When Na2S (space group Pnma) is calculated with HSEsol, the volume is 21 Å³ per atom. Measurements on Na2S (Fm-3m) find a volume of 23.39 Å³/atom (diffraction).